{"compound": "Au2HfO5", "space_group": "No. 1", "method": "r²SCAN", "V/N [Å³/atom]": 12.6}
{"compound": "MoRh2Cu", "space_group": "No. 123", "method": "r²SCAN", "V/N [Å³/atom]": 13.6}
{"compound": "PrCoO3", "space_group": "No. 167", "experiment": "PrCoO3 (Pm-3m): volume = 10.80 Å³/atom (diffraction)", "method": "r2SCAN+U", "V/N [Å³/atom]": 11.0}
{"compound": "LiMgGaAlPbBi", "space_group": "No. 123", "method": "r²SCAN", "V/N [Å³/atom]": 23.5}
{"compound": "MgCr2ZrTe5", "space_group": "No. 187", "method": "r2SCAN+rVV10", "V/N [Å³/atom]": 27.7}
{"compound": "Bi", "space_group": "I41/amd", "experiment": "Bi (R-3m): volume = 35.39 Å³/atom (diffraction)", "method": "r2SCAN+rVV10", "V/N [Å³/atom]": 32.7}
{"compound": "BiRuO5", "space_group": "No. 1", "method": "r2SCAN+rVV10", "V/N [Å³/atom]": 12.4}
{"compound": "PdZrF8", "space_group": "No. 4", "method": "r2SCAN+rVV10", "V/N [Å³/atom]": 14.8}
{"compound": "CSb3", "space_group": "No. 51", "method": "r2SCAN+rVV10", "V/N [Å³/atom]": 28.4}
{"compound": "ZnRh2O5", "space_group": "Pmn21", "method": "r²SCAN", "V/N [Å³/atom]": 10.7}
{"compound": "Ba2AgTaO5", "space_group": "No. 52", "method": "r²SCAN", "V/N [Å³/atom]": 15.9}
{"compound": "HgThMoSe6", "space_group": "No. 4", "method": "r2SCAN+rVV10", "V/N [Å³/atom]": 25.4}
{"compound": "monoclinic As2Se3", "experiment": "volume = 25.62 Å³/atom (diffraction)", "method": "r2SCAN+D4", "V/N [Å³/atom]": 26.6}
{"compound": "ZnAl2B2ON4", "space_group": "No. 4", "method": "r²SCAN", "V/N [Å³/atom]": 9.8}
{"compound": "La2CuFeO6", "space_group": "No. 14", "method": "r2SCAN+U", "V/N [Å³/atom]": 11.9}
{"compound": "Rb2Li8Ca7B54F8", "space_group": "No. 99", "method": "r2SCAN+rVV10", "V/N [Å³/atom]": 10.2}